First-principles data

When BiLu₂Sb (R-3m) is calculated with SOGGA, the volume per atom is 28 Å3/atom.
When Bi₂Ca₅O₂ (P4/mmm) ((001) in-plane biaxial strain of +3.6%) is calculated with PET-MAD-S 1.6 (machine-learned potential), the volume per atom is 26 Å3/atom.
When CsCaSbCl6 (P312) is calculated with optB88-vdW, the volume per atom is 35 Å3/atom.
When Ba₂IrPtSe₆ (Fm-3m) is calculated with GGA-PBEsol, the volume per atom is 25 Å3/atom.
When Nb2Co3Ag2 (R3m) is calculated with GGA-PBEsol, the volume per atom is 14 Å3/atom.
When Hf₃N₆Ta₂W (P3m1) (uniaxial strain ε = +1.5% along [11-20]) is calculated with GGA-PBEsol, the volume per atom is 11 Å3/atom.
We ran MS1 on As₃Ga₅InN₃ (Pmm2) and found that its volume per atom is 17 Å3/atom.
Experiment gives unstrained Ti3Ir (Pm-3n) a volume of 15.64 Å³/atom (diffraction). When A15 Ti3Ir (Pm-3n) (+2% uniaxial strain along [001]) is calculated with HSEsol, the volume per atom is 15 Å3/atom.
We ran r²SCAN on Au₂Pt₄S₃Se₃ (P3m1) and found that its volume per atom is 19 Å3/atom.
We ran PET-OMAD-S (machine-learned potential) on CuInSn (P4mm) (under 2 GPa pressure) and found that its volume per atom is 20 Å3/atom.
We ran PET-OMat-S (machine-learned potential) on Fe₃Ni₂Pd₂Pt (Amm2) ((010) in-plane biaxial strain of -0.5%) and found that its volume per atom is 13 Å3/atom.
We ran r²SCAN on ordered Ta₀.₅Nb₀.₅Ir₃ (P-6m2) and found that its volume per atom is 15 Å3/atom.